Computed values

Task: estimate the r2SCAN+U result for NiVF4 (space group I4/mmm).
Answer: maximum local magnetic moment 2.22 Bohr magnetons, μ_0M_s 0.00 T and energy by which FM order is favored over the best competing order -17 meV per magnetic atom

Task: estimate the r2SCAN+U result for CoMn2O5 (space group P-1).
Answer: maximum local magnetic moment 2.57 Bohr magnetons, μ_0M_s 0.42 T and energy by which FM order is favored over the best competing order -50 meV per magnetic atom

Q: What does r2SCAN+U give for Cu5FeSc2Ga3AlO13 (space group P3m1)?
A: The maximum local magnetic moment is 3.61 Bohr magnetons, the μ_0M_s is 0.00 T and the energy by which FM order is favored over the best competing order is -399 meV per magnetic atom.

Q: What does r2SCAN give for Na2NiCoO4 (space group C2/c)?
A: The maximum local magnetic moment is 0.90 Bohr magnetons, the μ_0M_s is 0.00 T and the energy by which FM order is favored over the best competing order is -1 meV per magnetic atom.

Q: What does r2SCAN give for Ti13Mn5Cu6O4 (space group C2/m)?
A: The maximum local magnetic moment is 3.53 Bohr magnetons, the μ_0M_s is 0.24 T, the magnitude of the spin polarization at the Fermi level is 12 % and the energy by which FM order is favored over the best competing order is 29 meV per magnetic atom.

Q: What does r2SCAN give for AlN3 (space group C2)?
A: The maximum local magnetic moment is 0.28 Bohr magnetons and the μ_0M_s is 0.00 T.

Q: What does r2SCAN+U give for CsFeO2 (space group Pnma)?
A: The maximum local magnetic moment is 3.66 Bohr magnetons, the μ_0M_s is 0.00 T and the energy by which FM order is favored over the best competing order is -357 meV per magnetic atom.
Experiment gives CsFeO2 (Pbca) an ordered moment of 3.9 μB (for Fe, neutron powder diffraction).

Q: What does r2SCAN+rVV10 give for BiInNbTe5 (space group P3) (remark: the magnetic order is undecided)?
A: The maximum local magnetic moment is 1.34 Bohr magnetons, the μ_0M_s is 0.05 T, the magnitude of the spin polarization at the Fermi level is 60 % and the energy by which FM order is favored over the best competing order is 0.0 meV per magnetic atom.

Q: What does r2SCAN give for EuTa2S6 (space group Pbcn)?
A: The maximum local magnetic moment is 6.68 Bohr magnetons, the μ_0M_s is 0.41 T and the energy by which FM order is favored over the best competing order is 2 meV per magnetic atom.

Q: What does r2SCAN give for Ba3SrO3 (space group P2_1/m) (remark: the magnetic order is undecided)?
A: The maximum local magnetic moment is 0.07 Bohr magnetons, the μ_0M_s is 0.02 T and the magnitude of the spin polarization at the Fermi level is 11 %.

Q: What does PBEsol give for MnAs2 (space group Pnnm)?
A: The maximum local magnetic moment is 1.01 Bohr magnetons, the μ_0M_s is 0.25 T, the magnitude of the spin polarization at the Fermi level is 100 % and the energy by which FM order is favored over the best competing order is 23 meV per magnetic atom.

Task: estimate the r2SCAN result for Ca2YP (space group Ibam).
Answer: maximum local magnetic moment 0.02 Bohr magnetons, μ_0M_s 0.02 T and magnitude of the spin polarization at the Fermi level 33 %